First-principles data

NaSi$_{2}$BO$_{6}$ (No. 81) by r2SCAN → volume 12.1 Å³ per atom
tellurium tetrafluoride (TeF$_{4}$) (No. 19) by r2SCAN+rVV10 → volume 15.7 Å³ per atom [expt.: volume = 16.07 Å³/atom (diffraction)]
ZnNa$_{2}$S$_{2}$ (No. 72) by r2SCAN+rVV10 → volume 20.5 Å³ per atom
Tm3Lu3AuBi2 (P-62m) by r2SCAN → volume 26.9 Å³ per atom
LaZnGe2 (Cmcm) by r2SCAN → volume 21.5 Å³ per atom
Hg$_{3}$BaS$_{4}$ (No. 23) by HSEsol → volume 26.0 Å³ per atom
TaInF$_{6}$ (No. 225) by PBE → volume 26.9 Å³ per atom
Al$_{3}$Y$_{2}$Si$_{2}$ (No. 12) by r2SCAN → volume 19.0 Å³ per atom [expt.: volume = 19.11 Å³/atom (293 K, diffraction)]
lanthanum tantalate (LaTaO$_{4}$) (No. 36) by r2SCANh → volume 13.6 Å³ per atom [expt.: volume = 13.63 Å³/atom (diffraction)]
cesium hexachloropalladate(IV) (Cs$_{2}$PdCl$_{6}$) (No. 225) by r2SCAN+rVV10 → volume 28.8 Å³ per atom
mercuric sulfide (HgS) (No. 180) by PBE → volume 23.9 Å³ per atom [expt.: HgS (F-43m): volume = 25.05 Å³/atom (diffraction)]
sodium tantalum oxide (NaTaO$_{3}$) (No. 148) by r2SCAN → volume 12.8 Å³ per atom [expt.: NaTaO3 (Pnma): volume = 11.74 Å³/atom (diffraction)]
ordered CuTe$_{0.5}$S$_{1.5}$ (No. 8) by r2SCAN+rVV10 → volume 19.4 Å³ per atom
LuOSeH (No. 129) by r2SCAN+rVV10 → volume 15.7 Å³ per atom
LiRbSi$_{2}$O$_{5}$ (No. 14) by r2SCAN → volume 13.6 Å³ per atom
GeC3P (C2/m) by r2SCAN+rVV10 → volume 15.7 Å³ per atom
LiPN$_{2}$ (No. 122) by HSEsol → volume 9.1 Å³ per atom [expt.: volume = 9.31 Å³/atom (diffraction)]
monoclinic ferric phosphate (No. 14) by r2SCAN+U → volume 13.9 Å³ per atom [expt.: volume = 13.69 Å³/atom (295 K, diffraction)]
NbMn2 (P63/mmc), no spin by r2SCAN → volume 12.9 Å³ per atom
Ag$_{2}$BaLi$_{2}$ (No. 139) by r2SCAN+rVV10 → volume 24.7 Å³ per atom
Ti$_{4}$Rb$_{4}$Si$_{3}$O$_{16}$ (No. 160) by r2SCAN → volume 17.1 Å³ per atom
GaRb$_{2}$CsO$_{3}$ (No. 12) by r2SCAN+rVV10 → volume 20.7 Å³ per atom
PH2Cl2 (P1) by r2SCAN+D4 → volume 19.4 Å³ per atom
FeLi$_{3}$H$_{7}$ (No. 1) by r2SCAN → volume 6.8 Å³ per atom
FeVH (No. 51) by r2SCAN → volume 9.0 Å³ per atom
EuPt2Cd2 (I4/mmm) by r2SCAN → volume 21.9 Å³ per atom
Fe$_{3}$MnZr$_{2}$ (No. 166), spin-restricted by r2SCAN → volume 13.6 Å³ per atom
BeTa$_{2}$B$_{6}$ (No. 191) by PBE → volume 8.7 Å³ per atom
cesium hexafluorohafnate (Cs$_{2}$HfF$_{6}$) (No. 164) by HSE06 → volume 20.5 Å³ per atom [expt.: volume = 19.65 Å³/atom (diffraction)]
RaBa2Po3O9 (P-3m1) by HSE06 → volume 17.2 Å³ per atom
boron trioxide (B$_{2}$O$_{3}$) (No. 63) by r2SCAN+rVV10 → volume 9.5 Å³ per atom [expt.: B2O3 (P3121): volume = 9.05 Å³/atom (diffraction)]
ReNiF$_{6}$ (No. 87) by r2SCAN+U → volume 14.4 Å³ per atom